First-principles data

trigonal ordered ZrGe$_{0.5}$Sn$_{0.5}$ in #156
functional: revPBE
volume: 24.9 Å³/atom

rhombohedral ordered KCl$_{0.75}$Br$_{0.25}$ in #166, (0001) biaxial strain, ε = +1%
functional: DFT-r2SCAN
volume: 32.6 Å³/atom

monoclinic GaInO$_{3}$ in #12
functional: DFT-PBEsol
volume: 11.6 Å³/atom
experiment: GaInO3 (P63/mmc): volume = 11.42 Å³/atom (diffraction)

AuCu3-type YIn3 in Pm-3m
functional: DFT-PBE
volume: 25.2 Å³/atom
experiment: volume = 24.33 Å³/atom (diffraction)

rock-salt LaN in Fm-3m
functional: DFT-PBE
volume: 18.7 Å³/atom
experiment: volume = 18.62 Å³/atom (diffraction)

orthorhombic Nb$_{2}$MnSi$_{6}$ in #21
functional: DFT-PBE
volume: 13.8 Å³/atom

tetragonal Ba$_{3}$ZrHf$_{2}$O$_{9}$ in #123
functional: DFT-PBEsol
volume: 14.5 Å³/atom

Y2Al5BN8 in P3m1, at 9 GPa
functional: PET-OMat-S (machine-learned potential)
volume: 11.2 Å³/atom

orthorhombic Hf$_{5}$TaN$_{6}$ in #38, (001) biaxial strain, ε = -0.8%
functional: DFT-PBE
volume: 11.4 Å³/atom

hexagonal LiMg in #187
functional: CHGNet 0.3.0 (machine-learned potential)
volume: 21.2 Å³/atom

Sc2Al2BN5 in R3m
functional: DFT-PBE
volume: 11.3 Å³/atom

GaS in R-3m, -3% uniaxial strain along [1-100]
functional: PBE+D3(BJ)
volume: 21.4 Å³/atom
experiment: unstrained GaS (P63/mmc): volume = 21.57 Å³/atom (diffraction)

Ni3Au3Sn2 in R-3m
functional: DFT-r2SCAN
volume: 16.2 Å³/atom

MgHfP₂ in R3̄m
functional: PET-OMAD-S (machine-learned potential)
volume: 18.3 Å³/atom

monoclinic Mn$_{3}$FeP$_{4}$O$_{16}$ in #6
functional: PBE+U
volume: 12.1 Å³/atom

L12 Fe3Pt in Pm-3m, -1% uniaxial strain along [001]
functional: PET-OMat-S (machine-learned potential)
volume: 13.0 Å³/atom
experiment: unstrained Fe3Pt (Pm-3m): volume = 12.97 Å³/atom (diffraction)

trigonal ordered Ta$_{0.5}$Nb$_{0.5}$N in #156
functional: DFT-r2SCAN
volume: 10.6 Å³/atom

cubic nickel in #225
functional: DFT-PBEsol
volume: 10.4 Å³/atom
experiment: volume = 10.94 Å³/atom (diffraction)

trigonal In$_{3}$Ga$_{3}$N$_{4}$As$_{2}$ in #156
functional: PET-MAD-S 1.6 (machine-learned potential)
volume: 16.9 Å³/atom

orthorhombic TiGe$_{2}$O$_{6}$ in #21
functional: MACE-MPA-0 (machine-learned potential)
volume: 18.0 Å³/atom

cubic PtNiSi in #216
functional: revPBE
volume: 15.0 Å³/atom

monoclinic ordered Ge$_{0.25}$Si$_{0.75}$O$_{2}$ in #5, uniaxially strained by -3% along [001]
functional: rigid-ion Morse (force field)
volume: 13.9 Å³/atom

CuAu-ordered GaAlAs2 in P-4m2
functional: SevenNet-l3i5 (machine-learned potential)
volume: 23.8 Å³/atom

cuprite (dicopper oxide), (001) biaxial strain, ε = +1.2%
functional: AM05
volume: 12.7 Å³/atom
experiment: unstrained Cu2O (Pn-3m): volume = 12.97 Å³/atom (diffraction)

orthorhombic ordered TiSi$_{0.5}$Ge$_{0.5}$ in #47, uniaxially strained by +1.6% along [100]
functional: MACE-MPA-0 (machine-learned potential)
volume: 15.5 Å³/atom

rhombohedral lanthanum tungsten nitride in #161
functional: PET-OMat-S (machine-learned potential)
volume: 13.1 Å³/atom

LaNbSe4 in I41/a, -3% biaxial strain in the (001) plane
functional: DFT-PBE
volume: 28.3 Å³/atom

zinc-blende aluminium arsenide in #216, (111) biaxial strain, ε = +2%
functional: DFT-PBE
volume: 24.2 Å³/atom
experiment: unstrained AlAs (F-43m): volume = 22.67 Å³/atom (diffraction)

tetragonal Ba$_{2}$Fe$_{2}$OS$_{2}$F$_{2}$ in #139
functional: PET-OMat-S (machine-learned potential)
volume: 19.0 Å³/atom
experiment: volume = 18.03 Å³/atom (diffraction)

hexagonal Ta$_{2}$CN in #187, uniaxially strained by +1.2% along [0001]
functional: SCAN
volume: 11.1 Å³/atom

orthorhombic CaMgF$_{4}$ in #63
functional: PBE+D3
volume: 13.5 Å³/atom

hexagonal BeAl$_{2}$P$_{2}$S in #187
functional: DFT-r2SCAN
volume: 18.6 Å³/atom